Al₂Rb₂As₂O (C2/m); LAK; heat of formation: -1.29 eV atom⁻¹
SnTi₃ (Pm-3m), strained +3.38% in shear between [110] and [001]; PBEsol; average DOS within approximately ±0.2 eV of the Fermi level: 1.471 states/eV per atom; total energy per atom referenced to zero strain: 5.783 meV atom⁻¹; shear stress component: 3.120 GPa
Cd₅S₄Te (I-4); LDA; V/N: 25.2 Å³ per atom
H₄MnNBr₃ (P6₃); r²SCAN (remark: not the ground state; doubtful); electron effective mass: 1.92 m0
LiNCO (R-3); PBEsol; hole eff. mass (directional harmonic avg.): 2.839 m0
Zn2GeSnAs4 (I-42m); MACE-MPA-0 (machine-learned potential); minimum optical phonon frequency ω_min at the Γ point (imaginary modes negative): 64.03 cm⁻¹
C₄H₆N₄O₃S₂ (P-1), (100) biaxial strain, ε = -1.5%; r²SCAN+D3(BJ); a-axis lattice constant: 5.330 angstrom; cell parameter along the b axis: 8.684 angstrom; length of lattice vector c: 9.095 angstrom; crystal density: 1.877 g/cc; average nearest-neighbor distance ⟨d_NN⟩: 1.223 angstrom; shortest H–neighbor distance in the first coordination shell: 1.021 angstrom [measured: C4H6N4O3S2 (P-1): a = 5.318, b = 9.065, c = 9.43 Å (single crystal, single-crystal X-ray diffraction, on the paper's own axes)]
yttrium oxytelluride (Y₂O₂Te) (I4/mmm); EV93; hole eff. mass (directional harmonic avg.): 0.438 m0
CaZnSb2 (I4/mmm); SG4; c44: 23.24 GPa; Hill-averaged Poisson ratio: 0.254; v_L (polycrystal): 3.744 km s⁻¹; v_t (polycrystal): 2.150 km s⁻¹; Debye temperature from elastic constants: 245.3 K
Sn₄WS₈Se₂ (P3m1); LDA; average DOS within approximately ±0.4 eV of the Fermi level: 0.170 states/eV per atom
GaIn₄CuO₈ (F-43m); PBEsol; heat of formation: -1.47 eV atom⁻¹
La2GeBr2 (P-3m1), on the lattice of La2SiBr2; PET-OMAD-S+D3(BJ) (machine-learned potential); c11: 52.03 GPa; c12: 29.72 GPa; c13: 30.35 GPa; c33: 22.83 GPa; c44: 22.16 GPa
Ba₃Ge₂Si₂ (Immm), under 1.5 GPa; PBEsol; V/N: 27.5 Å³ per atom
tin ditelluride (SnTe₂) (I4/mcm); LDA+SOC; average DOS within approximately ±0.2 eV of the Fermi level: 0.239 states/eV per atom
NiCoSi₂ (Pmn2₁), strained +1.8% in shear between [010] and [001]; r²SCAN; average nearest-neighbor distance ⟨d_NN⟩: 2.258 angstrom; shortest Co–neighbor distance in the first coordination shell: 2.222 angstrom; first-shell Co bond distance (max.): 2.369 angstrom
AuMn₃Nb₂ (P6₃/mmc); r²SCAN-L (remark: doubtful: it includes the strain energy of another functional's geometry); heat of formation: 0.01 eV atom⁻¹
Co₆Hf₃B₃Si₂Ge (Fmm2); WC; average DOS within approximately ±0.4 eV of the Fermi level: 0.528 states/eV per atom
MoTl₂Br₅I (I4mm); r²SCAN; net magnetic moment μ: 0.22 Bohr magnetons per atom
Al₂Pd₅Lu (I4/mmm), lattice parameters set to NpPd₅Al₂ values; optB86b-vdW; average DOS within approximately ±0.2 eV of the Fermi level: 0.275 states/eV per atom
zirconium(IV) sulfide (ZrS₂) (Fd-3m); r²SCAN; computed bandgap energy: 0.79 eV [measured: ZrS2 (phase not stated): band gap = 1.7 eV (bulk)]
La₂CaSe₃ (P-3m1); SevenNet-0 (machine-learned potential); minimum optical phonon frequency ω_min at the Γ point (imaginary modes negative): 65.48 cm⁻¹
Mn₂InYO₇ (Imma); HSEsol; net magnetic moment μ: 0.55 Bohr magnetons per atom
GaPdY (P-62m), (0001) biaxial strain, ε = -1.6%; r²SCAN-L (remark: doubtful); average DOS within approximately ±0.2 eV of the Fermi level: 0.688 states/eV per atom; total energy per atom referenced to zero strain: 3.749 meV atom⁻¹
Cu₄La₄O₄SSe₃ (P4mm), under uniaxial strain of +1.6% in the [110] direction, other dimensions fixed; HSE06; computed bandgap energy: 2.71 eV
TlAu₄Ca₅ (P4/mmm); SevenNet-0 (machine-learned potential); minimum optical phonon frequency ω_min at the Γ point (imaginary modes negative): 24.39 cm⁻¹
MgCd5S6 (C222); PBEsol; hole eff. mass (directional harmonic avg.): 0.351 m0; G_H: 17.50 GPa; aggregate Young's modulus Y (VRH): 47.93 GPa; Hill-averaged Poisson ratio: 0.369; v_L (polycrystal): 4.372 km s⁻¹
Fe₆CN₂ (P-31m), under 15 GPa; optB86b-vdW; average DOS within approximately ±0.2 eV of the Fermi level: 1.089 states/eV per atom; spin polarisation in the vicinity of the Fermi level: -42.07 %; largest on-site spin moment: 1.225 Bohr magnetons
CsRbAu2SSe (Amm2); HSE06; crystal density: 5.179 g/cc; average nearest-neighbor distance ⟨d_NN⟩: 2.726 angstrom; a-axis lattice constant: 5.809 angstrom; cell parameter along the b axis: 5.300 angstrom; length of lattice vector c: 15.06 angstrom; mean bond length between the Au site and its 4 nearest neighbours: 2.646 angstrom
Al₃Cu₂Ir (P-3m1); vdW-DF-C09; average DOS within approximately ±0.2 eV of the Fermi level: 0.264 states/eV per atom
Zr₅SSe₉ (P3m1), (0001) biaxial strain, ε = -1%; HSE06+D3; computed min. direct gap: 1.636 eV; total energy per atom referenced to zero strain: 1.947 meV atom⁻¹; mean in-plane normal stress in the tension-positive convention: -1.431 GPa
LiGeBiTe₃ (P3m1); PBEsol (remark: doubtful); electron effective mass: 0.22 m0
Rb₃CsS₂ (P-4m2); vdW-DF-C09; minimum optical phonon frequency ω_min at the Γ point (imaginary modes negative): 47.38 cm⁻¹